Simulation summary

Formula; Space group; System; Theory; Remark; Calculated Eg [eV]; experiment
ordered Sn0.5Ge0.5Te; C2/m; (100) biaxial strain, ε = +1.5%; HSE06@PBE; -; 0.40; -
IrNi3; R-3m; -; PBEsol; -; 0.00; -
GeSi2N4; R3m; uniaxial strain ε = -1.5% along [0001]; HSE03; -; 3.54; -
BaHfO2F2; R3m; P = 3 GPa; HSE06@PBE; -; 6.45; -
β-HGaO2; -; (001) biaxial strain, ε = -1%; PBEsol; -; 3.55; HGaO2 (α, orthorhombic, Pnma): optical gap 5.27 eV (direct allowed, sol-gel film on quartz annealed at 300 C, UV-VIS absorption)
Cd2HgSTe2; Imm2; uniaxial strain ε = +0.8% along [001]; HSE06; -; 0.64; -
TaVMoSi6; P2; -; PBEsol+SOC; -; 0.00; -
β-NaFeO2-type MgSiN2; -; -; PBE+D3(BJ); -; 4.22; band gap 5.6 eV (X-ray emission and absorption)
cubic perovskite CsHgF3; -; -; PBEsol; doubtful; 0.68; -
InPO4; Pnma; +1.2% uniaxial strain along [010]; PBE0@PBE; -; 5.60; unstrained InPO4 (orthorhombic, Cmcm): band gap 4.5 eV
ordered Cd0.8Zn0.2Te; Cm; -; PBE; -; 0.84; Cd0.8Zn0.2Te (alloy, F-43m): optical gap 1.57 eV (300 K, transmission cut-on energy, optical transmission)
B2NP; Cm; -; HSEsol; -; 0.00; -
B6N5P; R3; biaxially strained by -3.6% in the (0001) plane, cell otherwise fixed; PBE; -; 3.18; -
NbZrSi4; F222; P = 2.5 GPa; LDA; -; 0.00; -
HfZrW3Ti3Si8; Pmm2; -; BLYP; -; 0.00; -
Hf3Zr2S3Se7; P3m1; (0001) biaxial strain, ε = +1.5%; HSE06@PBE; -; 1.30; -
wurtzite CdS; P63mc; -; PW91; -; 1.19; band gap 2.42 eV (bulk)
CuGaOTe; P3m1; P = 3 GPa; PBE; -; 0.00; -
Si2GeO6; C2; uniaxial strain ε = +1.5% along [100]; PBE0@PBE; -; 7.23; -
Hf3Nb3Al2C4; P-3m1; uniaxial strain ε = -0.75% along [0001]; PBE; -; 0.00; -
AsNbO4; Cmmm; -; HSE06@PBE; -; 1.34; -
CuAu-ordered Ga2AsP; P-4m2; -; WC; -; 1.00; Ga2AsP (alloy, F-43m): band gap 2.0 eV (300 K)
Ge4C; I-4m2; -; PBE; -; 0.00; -
Ge2SSe; P21/m; -; LDA (VWN); -; 0.86; Ge2SSe (alloy, Pnma): band gap 1.28 eV (optical absorption)